Simulation summary

| Formula | Symmetry | Case | Theory | Remark | Result | expt. |
|---|---|---|---|---|---|---|
| monoclinic HfO2 | P21/c | - | revPBE | doubtful: it includes the strain energy of another functional's geometry | formation energy -3.32 eV per atom | formation enthalpy = -1145 kJ/mol, or -3.955 eV/atom (298 K, Barin thermochemical tables) |
| TaNbCN | P3m1 | -1.2% biaxial strain in the (10-10) plane | PET-MAD-S 1.6 (machine-learned potential) | without LO-TO splitting | highest zone-center phonon 712 cm⁻¹ | - |
| corundum-type Cr2O3 | - | (11-20) biaxial strain, ε = +0.5% | PBEsol | - | largest spin moment on one atom 2.527 μB; energy relative to the unstrained cell 0.425 meV/atom; mean in-plane stress, positive in tension 1.723 GPa | unstrained Cr2O3 (corundum, R-3c): ordered moment = 2.8 μB (for Cr, neutron diffraction) |
| monoclinic Ge4C | No. 12 | - | LDA | - | bulk modulus 101 GPa | - |
| FeNiB | Ima2 | +2.4% uniaxial strain along [010], other dimensions held | PBEsol | doubtful | energy relative to the unstrained cell 6.123 meV/atom | - |
| Nb3MoS7Se | P3m1 | +1% biaxial strain in the (0001) plane | GFN1-xTB (tight binding) | - | density of states within about 0.4 eV of the Fermi level 0.746 states/eV per atom; energy relative to the unstrained cell 1.768 meV/atom; mean in-plane stress, positive in tension 1.408 GPa | - |
| CdZnTe2 | P-4m2 | +0.8% uniaxial strain along [001] | MS2 | - | hole mass (harmonic mean over directions) 0.201 m_e; energy relative to the unstrained cell 0.188 meV/atom; uniaxial stress, positive in tension 0.269 GPa | - |
| tetragonal CSi9 | No. 82 | - | PET-OMat-S (machine-learned potential) | without LO-TO splitting | highest zone-center phonon 673 cm⁻¹ | - |
| thiospinel CuTi2S4 | - | (001) biaxial strain, ε = +1% | r2SCAN | - | theoretical band gap 0.00 eV | unstrained CuTi2S4 (spinel, Fd-3m): band gap = 0 eV (metallic, no gap) |
| paraelectric SnPS3 | - | - | PBE | - | lattice constant a 6.626 Å; lattice constant b 7.702 Å; lattice constant c 11.44 Å; density 3.365 g/cm³; mean distance to the nearest neighbour 2.186 Å; β of the conventional cell 123.8 ° | SnPS3 (monoclinic, first modification): density = 3.55 g/cm³ (X-ray density) |
| cubic Co2FeTl | No. 225 | - | PBEsol | - | volume 13.2 Å³ per atom | - |
| rhombohedral ZnSnO3 | No. 161 | (0001) biaxial strain, ε = +3% | rigid-ion Morse (force field) | - | energy relative to the unstrained cell 19.67 meV/atom; mean in-plane stress, positive in tension 9.206 GPa | - |
| hexagonal Nb2MnCo3 | No. 194 | - | r2SCAN | - | density of states within about 0.4 eV of the Fermi level 1.223 states/eV per atom; spin polarisation near the Fermi level -1.35 %; largest spin moment on one atom 2.806 μB | - |
| rhombohedral BaAl2TiO6 | No. 155 | - | LDA | - | formation energy -3.07 eV per atom | - |
| 4H-SiC | - | (0001) biaxial strain, ε = -3% | PBE | - | lowest optical phonon at the zone centre (negative if imaginary) 189.7 cm⁻¹; mean electronic relative permittivity 7.038; long-wavelength refractive index (mean over directions) 2.653; birefringence (extraordinary less ordinary index) 0.104 | SiC (4-layer polytype, P63mc): size of the birefringence = 0.0543 (doped, at 584 nm, interference fringes in a prism); unstrained SiC (4H, P63mc): electronic permittivity = 6.78 (along c), refractive index = 2.7 |
| Ti3ZrO8 | Cmmm | - | PBEsol | - | volume 9.6 Å³ per atom | - |
| ilmenite-type MgSnO3 | R-3 | at 2.5 GPa | r2SCAN | - | electron effective mass 0.32 electron masses | - |
| Sn2HfRuO6 | Fm-3m | - | PBE | - | density of states within about 0.2 eV of the Fermi level 0.297 states/eV per atom; spin polarisation near the Fermi level -90.80 %; largest spin moment on one atom 1.375 μB | - |
| tetragonal YSc2InN4 | No. 119 | (001) biaxial strain, ε = +0.75% | PBEsol | without LO-TO splitting | highest zone-center phonon 522 cm⁻¹ | - |
| hexagonal BN | - | uniaxial [1-100] strain of +1% | r2SCAN+rVV10 | - | theoretical smallest direct gap 4.085 eV | BN (hexagonal (h-BN), P63/mmc): smallest direct gap = 6.4 eV (film, 300 K, photocurrent spectroscopy) |
| WMoS4 | P2/m | - | LDA | - | volume 16.6 Å³ per atom | - |
| monoclinic MgCdGe2O4 | No. 6 | - | r2SCAN | doubtful | electron effective mass 0.54 electron masses | - |
| orthorhombic ZrPtGe2 | No. 31 | (010) biaxial strain, ε = +3.6% | PBEsol | - | lattice constant a 4.220 Å; lattice constant b 5.893 Å; lattice constant c 5.742 Å; density 10.04 g/cm³; mean distance to the nearest neighbour 2.625 Å; shortest distance from Zr to its first shell of neighbours 2.777 Å | - |
| NbMnB4 | Pmmm | +3% uniaxial strain along [010] | MACE-MPA-0 (machine-learned potential) | - | energy relative to the unstrained cell 6.355 meV/atom; uniaxial stress, positive in tension 8.050 GPa | - |
| AuAgIn6 | R-3m | - | PET-OMat-S (machine-learned potential) | - | volume 26.7 Å³ per atom | - |
| CdO | - | sheet | MACE-MPA-0 (machine-learned potential) | - | mean in-plane Young's modulus of the sheet 92.66 N/m | - |
| tetragonal BaSrTi2O6 | No. 123 | uniaxial [110] strain of -1.6% | PBEsol | - | mean transverse strain 0.393 % | - |
| Sc2PbTiO6 | Pmn21 | - | MACE-MPA-0 (machine-learned potential) | - | bulk modulus 127 GPa | - |
| tetragonal RuNiGe2 | No. 123 | (001) biaxial strain, ε = +3% | PBEsol | - | density of states within about 0.2 eV of the Fermi level 0.616 states/eV per atom | - |
| monoclinic Al6P2As3Sb | No. 8 | - | PBEsol | - | volume 22.9 Å³ per atom | - |
| monoclinic NbWMoS6 | No. 8 | (010) biaxial strain, ε = +3% | r2SCAN+D3(BJ) | - | density of states within about 0.2 eV of the Fermi level 0.292 states/eV per atom; energy relative to the unstrained cell 12.71 meV/atom; mean in-plane stress, positive in tension 3.716 GPa | - |
| monoclinic Mg3Hg3Zn2S8 | No. 12 | - | r2SCAN | - | density 5.330 g/cm³; mean distance to the nearest neighbour 2.402 Å; lattice constant a 27.20 Å; lattice constant b 3.700 Å; lattice constant c 6.579 Å; β of the conventional cell 92.16 ° | - |